Q: What does r²SCAN give for Al3Ga4P3Sb4 in R3m?
A: The lattice constant a is 4.148 Å, the lattice constant c is 71.23 Å, the density is 4.411 g/cm³ and the mean distance to the nearest neighbour is 2.474 Å.

Task: estimate the r2SCAN+D3(BJ) result for Ga2In2S3Se in R3m.
Answer: lattice constant a 3.772 Å, lattice constant c 48.07 Å, density 4.576 g/cm³ and mean distance to the nearest neighbour 2.457 Å

Task: estimate the r²SCAN result for AgCuO3 in C2.
Answer: lattice constant a 10.03 Å, lattice constant b 3.599 Å, lattice constant c 7.836 Å, density 6.499 g/cm³, mean distance to the nearest neighbour 1.873 Å and β of the conventional cell 127.6 °

Q: What does HSE give for Ruddlesden-Popper barium orthostannate in I4/mmm?
A: The lattice constant a is 4.153 Å, the lattice constant c is 13.26 Å, the density is 6.640 g/cm³, the mean distance to the nearest neighbour is 2.229 Å, the shortest distance from Sn to its first shell of neighbours is 2.061 Å and the longest distance from Sn to its first shell of neighbours is 2.077 Å.
As measured, Ba2SnO4 (I4/mmm) has a = 4.146, c = 13.29 Å (powder X-ray diffraction). As measured, Ba2SnO4 (I4/mmm) has a density of 6.4 g/cm³ (nanostructure, experimental, nanocrystalline powder, hydrostatic in toluene).

Task: estimate the r²SCAN result for Al5Cu2 in R-3m.
Answer: lattice constant a 2.777 Å, lattice constant c 45.41 Å, density 4.303 g/cm³, mean distance to the nearest neighbour 2.639 Å, shortest distance from Cu to its first shell of neighbours 2.581 Å and longest distance from Cu to its first shell of neighbours 2.777 Å

Q: What does r²SCAN give for Mo4NbW2 in C2/m (+1.6% uniaxial strain along [001])?
A: The lattice constant a is 18.18 Å, the lattice constant b is 4.471 Å, the lattice constant c is 2.796 Å, the density is 12.40 g/cm³, the mean distance to the nearest neighbour is 2.720 Å and the shortest distance from Mo to its first shell of neighbours is 2.703 Å.

Q: What does r²SCAN give for W18O49 in P2/m (+0.75% biaxial strain in the (001) plane)?
A: The lattice constant a is 14.16 Å, the lattice constant b is 3.814 Å, the lattice constant c is 17.64 Å, the density is 7.631 g/cm³, the mean distance to the nearest neighbour is 1.891 Å and the shortest distance from W to its first shell of neighbours is 1.779 Å.
Experiment gives W18O49 (P2/m) a = 18.329, b = 3.784, c = 14.037 Å (polycrystal, powder X-ray diffraction, on the paper's own axes). Experiment gives unstrained W18O49 (monoclinic, P2/m) a density of 7.78 g/cm³ (X-ray density).

Q: What does r²SCAN give for Nb3Si in I-4?
A: The lattice constant a is 10.29 Å, the lattice constant c is 5.149 Å, the density is 7.477 g/cm³ and the mean distance to the nearest neighbour is 2.597 Å.
Experimentally, Nb3Si (Ti3P type, P42/n) has a density of 7.52 g/cm³ (from lattice parameters).

Q: What does r2SCAN+D3(BJ) give for In3Se4 in R-3m (at 4 GPa)?
A: The lattice constant a is 3.931 Å, the lattice constant c is 36.59 Å, the density is 6.718 g/cm³, the mean distance to the nearest neighbour is 2.690 Å, the shortest distance from In to its first shell of neighbours is 2.618 Å and the longest distance from In to its first shell of neighbours is 2.785 Å.
When In3Se4 (layered rhombohedral, R-3m) at ambient pressure is measured, a = 3.964, c = 39.59 Å.

Task: estimate the r²SCAN result for Al12NbTiW2 in Pmmm (+1% uniaxial strain along [100]).
Answer: lattice constant a 3.842 Å, lattice constant b 7.587 Å, lattice constant c 8.386 Å, density 5.654 g/cm³, mean distance to the nearest neighbour 2.693 Å and shortest distance from Al to its first shell of neighbours 2.678 Å

Task: estimate the r²SCAN result for Bi2S4Sr in Cmcm.
Answer: lattice constant a 4.038 Å, lattice constant b 13.34 Å, lattice constant c 13.70 Å, density 5.702 g/cm³ and mean distance to the nearest neighbour 2.791 Å

Q: What does r2SCAN+rVV10 give for STeTi in P3m1?
A: The lattice constant a is 3.592 Å, the lattice constant c is 19.06 Å, the density is 4.853 g/cm³ and the mean distance to the nearest neighbour is 2.534 Å.

Q: What does HSE give for Hg4Mg2PbSe7 in R3m (at 4 GPa)?
A: The lattice constant a is 4.240 Å, the lattice constant c is 74.89 Å, the density is 6.884 g/cm³, the mean distance to the nearest neighbour is 2.592 Å, the shortest distance from Pb to its first shell of neighbours is 2.833 Å and the longest distance from Pb to its first shell of neighbours is 3.035 Å.

Task: estimate the r²SCAN result for Cd3MgS2Te2 in Pmm2 (+0.8% biaxial strain in the (100) plane).
Answer: lattice constant a 4.437 Å, lattice constant b 4.382 Å, lattice constant c 12.19 Å, density 4.770 g/cm³, mean distance to the nearest neighbour 2.647 Å and shortest distance from Mg to its first shell of neighbours 2.511 Å

Task: estimate the r²SCAN result for InPRb in C2/m.
Answer: lattice constant a 11.38 Å, lattice constant b 4.198 Å, lattice constant c 8.493 Å, density 4.390 g/cm³, mean distance to the nearest neighbour 2.873 Å and β of the conventional cell 120.4 °

Task: estimate the r2SCAN+rVV10 result for MoNb2ReSe8 in P3m1 (-1% biaxial strain in the (0001) plane).
Answer: lattice constant a 3.374 Å, lattice constant c 25.67 Å, density 7.215 g/cm³, mean distance to the nearest neighbour 2.550 Å, shortest distance from Mo to its first shell of neighbours 2.541 Å and longest distance from Mo to its first shell of neighbours 2.546 Å

Task: estimate the r²SCAN result for Cu2Mo2Nb3 in R3m.
Answer: lattice constant a 2.781 Å, lattice constant c 50.04 Å, density 8.887 g/cm³, mean distance to the nearest neighbour 2.705 Å, shortest distance from Cu to its first shell of neighbours 2.517 Å and longest distance from Cu to its first shell of neighbours 2.781 Å

Task: estimate the HSE result for SrMoO4 (strontium molybdate) in I4_1/a (at 16 GPa).
Answer: lattice constant a 5.195 Å, lattice constant c 11.20 Å, density 5.438 g/cm³ and mean distance to the nearest neighbour 1.865 Å
As measured, SrMoO4 (I41/a) at ambient pressure has a density of 4.662 g/cm³ (298 K). As measured, SrMoO4 (scheelite, I41/a) at ambient pressure has a = 5.36, c = 11.94 Å.

Q: What does GGA-PBEsol give for CoFe5 in Amm2 (remark: doubtful)?
A: The lattice constant a is 3.866 Å, the lattice constant b is 2.422 Å, the lattice constant c is 12.68 Å, the density is 9.459 g/cm³, the mean distance to the nearest neighbour is 2.384 Å and the shortest distance from Co to its first shell of neighbours is 2.389 Å.

Q: What does r²SCAN give for AgAl6Co2Cu in P3m1?
A: The lattice constant a is 4.075 Å, the lattice constant c is 10.16 Å, the density is 5.125 g/cm³, the mean distance to the nearest neighbour is 2.398 Å, the shortest distance from Co to its first shell of neighbours is 2.335 Å and the longest distance from Co to its first shell of neighbours is 2.789 Å.

Task: estimate the r2SCAN+D3(BJ) result for CdClI in P-1 (Cm order with 58% unlike pairs).
Answer: lattice constant a 4.089 Å, lattice constant b 6.900 Å, lattice constant c 8.174 Å, density 4.807 g/cm³ and mean distance to the nearest neighbour 2.759 Å

Q: What does r²SCAN give for Ba3HfO9Ti2 in Amm2?
A: The lattice constant a is 12.04 Å, the lattice constant b is 5.801 Å, the lattice constant c is 5.830 Å, the density is 6.768 g/cm³, the mean distance to the nearest neighbour is 2.108 Å and the shortest distance from Hf to its first shell of neighbours is 2.049 Å.

Task: estimate the rVV10 result for C48H26N20 in P-1 (at 4.5 GPa).
Answer: lattice constant a 6.438 Å, lattice constant b 9.817 Å, lattice constant c 13.70 Å, density 1.740 g/cm³, mean distance to the nearest neighbour 1.159 Å and shortest distance from N to its first shell of neighbours 1.027 Å
As measured, C48H26N20 (P-1) has a = 6.886, b = 10.615, c = 14.45 Å (single crystal, 200 K, single-crystal X-ray diffraction, on the paper's own axes).

Q: What does r²SCAN give for Mg2Hg2ZnTe5 in I-4m2?
A: The lattice constant a is 4.556 Å, the lattice constant c is 32.18 Å, the density is 5.733 g/cm³, the mean distance to the nearest neighbour is 2.772 Å, the shortest distance from Te to its first shell of neighbours is 2.697 Å and the longest distance from Te to its first shell of neighbours is 2.842 Å.

Task: estimate the r²SCAN result for ordered Sn0.5625Si0.4375 in P3m1 (at 6 GPa).
Answer: lattice constant a 4.142 Å, lattice constant c 27.70 Å, density 5.104 g/cm³, mean distance to the nearest neighbour 2.511 Å, shortest distance from Sn to its first shell of neighbours 2.509 Å and longest distance from Sn to its first shell of neighbours 2.739 Å

Q: What does r²SCAN give for N5RuZr5 in C2/m (-1.5% uniaxial strain along [100])?
A: The lattice constant a is 9.912 Å, the lattice constant b is 4.650 Å, the lattice constant c is 6.437 Å, the density is 7.411 g/cm³, the mean distance to the nearest neighbour is 2.203 Å and the shortest distance from Ru to its first shell of neighbours is 2.267 Å.

Q: What does r²SCAN give for C40 vanadium disilicide (-2% uniaxial strain along [0001])?
A: The lattice constant a is 4.550 Å, the lattice constant c is 6.196 Å, the density is 4.804 g/cm³, the mean distance to the nearest neighbour is 2.439 Å, the shortest distance from V to its first shell of neighbours is 2.457 Å and the longest distance from V to its first shell of neighbours is 2.660 Å.
In experiments on unstrained VSi2 (C40, P6222), the density is 4.63 g/cm³. In experiments on unstrained VSi2 (hexagonal, P6222), a = 4.571 Å.

Q: What does HSE give for AlAs2In5P4 in P3m1 (+1% biaxial strain in the (11-20) plane)?
A: The lattice constant a is 4.193 Å, the lattice constant c is 20.66 Å, the density is 4.655 g/cm³, the mean distance to the nearest neighbour is 2.535 Å, the shortest distance from In to its first shell of neighbours is 2.560 Å and the longest distance from In to its first shell of neighbours is 2.650 Å.

Q: What does GGA-PBEsol give for orthorhombic YbFeO3 in Pnma?
A: The lattice constant a is 5.409 Å, the lattice constant b is 7.361 Å, the lattice constant c is 5.146 Å, the density is 8.977 g/cm³ and the mean distance to the nearest neighbour is 1.982 Å.
Measurements on it find a = 5.557, b = 7.57, c = 5.231 Å (powder XRD, on the paper's own axes) and a density of 8.35 g/cm³ (orthorhombic).

Task: estimate the r²SCAN result for Au2InSb in P4/mmm.
Answer: lattice constant a 4.010 Å, lattice constant c 5.722 Å, density 11.38 g/cm³ and mean distance to the nearest neighbour 2.836 Å

Q: What does r²SCAN give for O6Sr2TiZr in C2/m?
A: The lattice constant a is 9.801 Å, the lattice constant b is 5.670 Å, the lattice constant c is 5.700 Å, the density is 5.278 g/cm³, the mean distance to the nearest neighbour is 2.093 Å and the β of the conventional cell is 125.4 °.

Task: estimate the r²SCAN result for CdIr5La2Pt in Cm.
Answer: lattice constant a 9.783 Å, lattice constant b 5.634 Å, lattice constant c 6.368 Å, density 14.64 g/cm³, mean distance to the nearest neighbour 2.705 Å and β of the conventional cell 91.18 °